{"compound": "rhombohedral Al1 Ga2 In2 P5", "space_group": "R3m", "method": "GW (G0W0@HSE06)", "computed bandgap energy [eV]": 2.07}
{"compound": "orthorhombic Ag1 Ti1", "space_group": "Pmma", "system": "+2.4% biaxial strain in the (010) plane, other dimensions held", "method": "PBEsol", "magnetization M [μ_B/atom]": 0.13}
{"compound": "tetragonal Mg1 Mo1 Rh2", "space_group": "P4/mmm", "method": "BLYP", "mean density of states in a window of roughly ±0.2 eV centred on E_F [states/eV per atom]": 0.728}
{"compound": "monoclinic Ba1 Ca1 Cs2 Se4 Zn1", "space_group": "Cm", "system": "+3% biaxial strain in the (010) plane, other dimensions held", "method": "PET-OMAD-S (machine-learned potential)", "energy relative to the unstrained structure [meV per atom]": 6.140, "mean in-plane stress σ_∥ (positive = tensile) [GPa]": 0.827}
{"compound": "orthorhombic Al3 As1 Ga1 Sb3", "space_group": "Pmm2", "system": "+1.5% biaxial strain in the (100) plane", "method": "PBEsol", "computed lowest direct band-gap energy E_dir [eV]": 0.387}
{"compound": "Cd3Zn2Se2Te3", "space_group": "R3m", "method": "r²SCAN", "volume per atom [A^3/atom]": 30.0}
{"compound": "KNbO3", "space_group": "P4mm", "system": "-4.5% uniaxial strain along [001], other dimensions held", "method": "optB88-vdW", "remark": "without LO-TO splitting", "highest-frequency Γ mode without LO–TO splitting [cm^-1]": 582, "experimental value": "unstrained KNbO3 (orthorhombic perovskite, Amm2): highest zone-centre phonon = 600 cm⁻¹ (ceramic, 300 K, Raman)"}
{"compound": "orthorhombic Cr1 Mo3", "space_group": "Immm", "method": "MACE-MPA-0 (machine-learned potential)", "remark": "without LO-TO splitting", "highest-frequency Γ mode without LO–TO splitting [cm^-1]": 240}